DFT results

[LDA] germanium carbide in P63/mmc, initial space group P63/mmc: theoretical direct gap E_g,dir = 1.328 eV
[PET-OMat-S (machine-learned potential)] Cd3ZnTe4 in P-43m: cell volume per atom = 34.6 Å^3/atom
[MACE-MPA-0 (machine-learned potential)] Ba4PbSn5O15 in P4/mmm: bulk modulus B = 135 GPa
[r²SCAN] SrCaTi2O6 in P4mm, biaxially strained by +1.2% in the (001) plane (remark: doubtful): hole conductivity effective mass (directional harmonic mean) = 1.200 m₀, total energy per atom referenced to zero strain = 3.300 meV/atom, mean in-plane stress (negative in compression) = 4.301 GPa
[rVV10] titanium monocarbide in P3m1: ρ = 4.344 g/cc, mean nearest-neighbour (NN) spacing = 1.918 Å, a = 2.922 Å, cell parameter along the c axis = 9.290 Å, average Ti-site bond length (first coordination sphere) = 2.043 Å [experiment: TiC (NaCl type, Fm-3m): density = 4.938 g/cm³ (X-ray density)]
[HSEsol] Mg4TiSnO8 in F-43m, fixed Mg4SnSiO8 cell: theoretical E_g = 4.95 eV
[optB86b-vdW] Sb4S3Se3 in P2/m: theoretical direct gap E_g,dir = 0.162 eV [experiment: Sb4S3Se3 (alloy, Pnma): band gap = 1.33 eV (nanostructure, optical absorption)]
[r²SCAN] BN, sheet: formation energy = -1.36 eV per atom
[PBE] NbMoO5 in Amm2, at 6 gigapascals: maximum first-shell bond length around oxygen = 2.077 Å, volume change = -3.098 %
[GFN1-xTB (tight binding)] anti-CdI2-type dititanium oxide, at 6 gigapascals: cell volume per atom = 12.1 Å^3/atom
[r2SCAN+D3(BJ)-ATM] Ca3Cu2O4Cl2 in I4/mmm, under uniaxial strain of +2.4% in the [001] direction: near-Fermi-level density of states (DOS, window half-width ≈ 0.4 eV) = 0.136 states/eV per atom
[rVV10] W3MoSe8 in P-6m2, (0001) biaxial strain, ε_∥ = +1%, ε_⊥ = 0: theoretical direct gap E_g,dir = 1.193 eV
[PBE] Au3InSb in P2/m: cell volume per atom = 23.2 Å^3/atom
[PBEsol] hcp Co in P63/mmc, +2% biaxial strain in the (0001) plane, other dimensions held: near-Fermi-level density of states (DOS, window half-width ≈ 0.2 eV) = 0.875 states/eV per atom, spin polarisation near the Fermi level = -63.42 %, largest on-site spin moment = 1.615 μ_B, mean in-plane stress (negative in compression) = 10.54 GPa [experiment: unstrained Co (P63/mmc): ordered moment = 1.71 μB (powder, for Co)]
[rev-vdW-DF2] Fe4SeTe3 in P4mm (remark: doubtful: it includes the strain energy of another functional's geometry): formation energy = -0.08 eV per atom
[PET-MAD-S 1.6 (machine-learned potential)] WRu11 in R32: cell volume per atom = 13.7 Å^3/atom
[PBE+D3(BJ)] vanadium diselenide in P-3m1, (0001) biaxial strain, ε_∥ = +2.25%, ε_⊥ = 0: near-Fermi-level density of states (DOS, window half-width ≈ 0.4 eV) = 0.651 states/eV per atom, largest on-site spin moment = 0.633 μ_B, total energy per atom referenced to zero strain = 7.855 meV/atom, mean in-plane stress (negative in compression) = 2.999 GPa
[MACE-MPA-0 (machine-learned potential)] Mg2Lu in P63/mmc: lowest q = 0 optical phonon frequency ν_opt (minus sign if imaginary) = 27.71 cm-1
[r²SCAN] HfZrCrN3 in P3m1: near-Fermi-level density of states (DOS, window half-width ≈ 0.4 eV) = 0.267 states/eV per atom, largest on-site spin moment = 2.330 μ_B
[PBE] Cs2SnZnBr6 in I4/m: cell volume per atom = 35.5 Å^3/atom
[PET-OMAD-S (machine-learned potential)] cadmium germanium nitride in R3m, biaxially strained by -1% in the (0001) plane: cell volume per atom = 13.2 Å^3/atom
[r²SCAN] MnFe2Ta2O8 in C2/c: net magnetic moment μ = 0.00 μ_B/atom
[SevenNet-0 (machine-learned potential)] TiNbCo6 in P4/mmm: elastic tensor component C44 = 86.41 GPa
[GW (G0W0@LDA)] lithia in Fm-3m, at 12 gigapascals: theoretical direct gap E_g,dir = 9.291 eV